| crystal | space group | case | expt. | theory | remark | result |
|---|---|---|---|---|---|---|
| NaCl | - | - | shear modulus = 14.71 GPa (300 K), Young's modulus = 39.96 GPa, C11 = 46.8 GPa (adiabatic), C12 = 12.4 GPa (single crystal, 298 K, adiabatic), C44 = 12.6 GPa (single crystal, 298 K, adiabatic) | PBEsol+SOC | - | Hill-averaged shear modulus G_H 15.28 GPa; E_Hill 38.34 GPa; elastic constant C11 55.34 GPa; elastic constant C12 11.33 GPa; elastic constant C44 11.93 GPa |
| Al3In3P5As | Pmm2, #25 | - | - | MACE-MPA-0 (machine-learned potential) | - | Hill-averaged shear modulus G_H 36.70 GPa; E_Hill 95.75 GPa; Poisson's ratio ν_H in the Hill approximation 0.305; empirically predicted hardness H_V 5.541 GPa; longitudinal sound velocity v_l (polycrystalline) 5.865 km s⁻¹; isotropic aggregate V_S 3.109 km s⁻¹ |
| hcp Ag | P63/mmc, #194 | hexagonal close-packed starting structure | Ag (Fm-3m): Young's modulus = 78 GPa, Poisson's ratio = 0.38 (bulk), longitudinal speed of sound = 3600 m/s (typical value), transverse speed of sound = 1.66 km/s (polycrystal); Ag (fcc, Fm-3m): shear modulus = 29 GPa | EAM (force field) | - | Hill-averaged shear modulus G_H 36.14 GPa; E_Hill 97.09 GPa; energy relative to fcc 0.33 meV/atom; Poisson's ratio ν_H in the Hill approximation 0.343; longitudinal sound velocity v_l (polycrystalline) 3.803 km s⁻¹; isotropic aggregate V_S 1.857 km s⁻¹ |
| Co3MgO4 | Amm2, #38 | - | - | MACE-MPA-0 (machine-learned potential) | not the ground state | Hill-averaged shear modulus G_H 35.84 GPa; E_Hill 97.53 GPa |
| NbIr3 | Pm-3m | - | - | SevenNet-l3i5 (machine-learned potential) | - | Hill-averaged shear modulus G_H 107.7 GPa; E_Hill 289.6 GPa; elastic constant C11 424.1 GPa; elastic constant C12 254.4 GPa; elastic constant C44 126.3 GPa; Poisson's ratio ν_H in the Hill approximation 0.345 |
| Cd2I3Cl | R-3m, #166 | - | - | PET-OMAD-S+D3(BJ) (machine-learned potential) | - | Hill-averaged shear modulus G_H 11.86 GPa; E_Hill 30.21 GPa; elastic constant C11 49.46 GPa; elastic constant C12 16.88 GPa; elastic constant C13 10.81 GPa; elastic constant C33 31.30 GPa |
| Ba3SnTi2O9 | Cmm2 | - | - | PBEsol | - | Hill-averaged shear modulus G_H 93.82 GPa; E_Hill 230.8 GPa |
| PbBaF6 | R-3m, #166 | - | - | WC | - | Hill-averaged shear modulus G_H 21.17 GPa; E_Hill 56.33 GPa; elastic constant C11 85.05 GPa; elastic constant C12 39.49 GPa; elastic constant C13 31.30 GPa |
| Ni4GeSi3 | R3 | - | - | PET-OMat-S (machine-learned potential) | - | Hill-averaged shear modulus G_H 34.79 GPa; E_Hill 97.43 GPa; elastic constant C11 230.2 GPa; elastic constant C12 131.3 GPa; elastic constant C13 135.7 GPa; elastic constant C33 202.2 GPa |
| Al3As2Sb | Cm | - | - | PET-OMAD-S (machine-learned potential) | - | Hill-averaged shear modulus G_H 32.81 GPa; E_Hill 83.33 GPa; Poisson's ratio ν_H in the Hill approximation 0.270; empirically predicted hardness H_V 4.955 GPa; longitudinal sound velocity v_l (polycrystalline) 5.151 km s⁻¹; isotropic aggregate V_S 2.892 km s⁻¹ |
| WGeSi | I4mm | - | - | PET-OMat-S (machine-learned potential) | - | Hill-averaged shear modulus G_H 138.2 GPa; E_Hill 333.1 GPa; elastic constant C11 325.8 GPa; elastic constant C12 136.8 GPa; elastic constant C13 91.95 GPa; elastic constant C33 403.9 GPa |
| TiSiO4 | Pmc21, #26 | - | - | rigid-ion Morse (force field) | - | Hill-averaged shear modulus G_H 30.05 GPa; E_Hill 63.09 GPa |
| Zr2MgAs3Cl | P4/mmm, #123 | - | - | MACE-MPA-0 (machine-learned potential) | - | Hill-averaged shear modulus G_H 34.62 GPa; E_Hill 88.45 GPa; elastic constant C11 122.2 GPa; elastic constant C12 64.55 GPa; elastic constant C13 13.70 GPa; elastic constant C33 167.9 GPa |
| Sn2CSiO8 | C2 | - | - | MACE-MPA-0+D3(BJ) (machine-learned potential) | doubtful: it relaxed to a cell whose proportions differ from the given one's by over 8% | Hill-averaged shear modulus G_H 14.07 GPa; E_Hill 34.05 GPa; Poisson's ratio ν_H in the Hill approximation 0.210; longitudinal sound velocity v_l (polycrystalline) 2.961 km s⁻¹; isotropic aggregate V_S 1.793 km s⁻¹; Debye temperature Θ_D from the average sound velocity 252.1 K |
| Fe3Co2Ni2 | Cm | - | - | EAM (force field) | - | Hill-averaged shear modulus G_H 49.85 GPa; E_Hill 135.2 GPa |
| Fe3TeO6 | R3, #146 | - | - | MACE-MPA-0 (machine-learned potential) | - | Hill-averaged shear modulus G_H 40.34 GPa; E_Hill 104.7 GPa; elastic constant C11 137.0 GPa; elastic constant C12 56.34 GPa; elastic constant C13 55.43 GPa; elastic constant C33 172.6 GPa |
| Ir4ScSr | F-43m, #216 | - | - | SevenNet-l3i5 (machine-learned potential) | - | Hill-averaged shear modulus G_H 45.36 GPa; E_Hill 126.0 GPa; elastic constant C11 225.2 GPa; elastic constant C12 170.7 GPa; elastic constant C44 63.85 GPa |
| CdS | F-43m, #216 | using the CdSe cell parameters | unstrained CdS (P63mc): shear modulus = 15 GPa, Young's modulus = 42 GPa | PBEsol | - | Hill-averaged shear modulus G_H 19.92 GPa; E_Hill 49.55 GPa; elastic constant C11 49.38 GPa; elastic constant C12 23.58 GPa; elastic constant C44 26.67 GPa |
| CdZn3O4 | Cm | - | - | SevenNet-l3i5 (machine-learned potential) | - | Hill-averaged shear modulus G_H 30.79 GPa; E_Hill 85.02 GPa; Poisson's ratio ν_H in the Hill approximation 0.381; longitudinal sound velocity v_l (polycrystalline) 5.283 km s⁻¹; isotropic aggregate V_S 2.318 km s⁻¹; Debye temperature Θ_D from the average sound velocity 327.3 K |
| YCu | Pm-3m, #221 | - | C11 = 113.4 GPa (300 K, experiment quoted from Morris et al. 2004), C12 = 48.4 GPa (300 K, experiment quoted from Morris et al. 2004), C44 = 32.3 GPa (300 K, experiment quoted from Morris et al. 2004), Poisson's ratio = 0.3 (from measured elastic constants) | PET-OMAD-S (machine-learned potential) | - | Hill-averaged shear modulus G_H 33.67 GPa; E_Hill 87.45 GPa; elastic constant C11 111.9 GPa; elastic constant C12 52.62 GPa; elastic constant C44 36.68 GPa; Poisson's ratio ν_H in the Hill approximation 0.299 |
| cubic K3Bi | Fm-3m | - | - | PBEsol | - | Hill-averaged shear modulus G_H 6.81 GPa; E_Hill 17.39 GPa; elastic constant C11 15.92 GPa; elastic constant C12 11.52 GPa; elastic constant C44 13.83 GPa |
| PdIrGe2 | Pmc21, #26 | - | - | PET-OMAD-S (machine-learned potential) | - | Hill-averaged shear modulus G_H 58.31 GPa; E_Hill 155.4 GPa |
| L12 Ni3Pt | Pm-3m, #221 | - | - | MACE-MPA-0 (machine-learned potential) | - | Hill-averaged shear modulus G_H 92.86 GPa; E_Hill 243.2 GPa; elastic constant C11 292.2 GPa; elastic constant C12 172.9 GPa; elastic constant C44 124.9 GPa |
| wurtzite AlP | - | - | - | GFN1-xTB (tight binding) | - | Hill-averaged shear modulus G_H 37.06 GPa; E_Hill 94.31 GPa; elastic constant C11 123.2 GPa; elastic constant C12 48.67 GPa; elastic constant C13 34.29 GPa; elastic constant C33 141.1 GPa |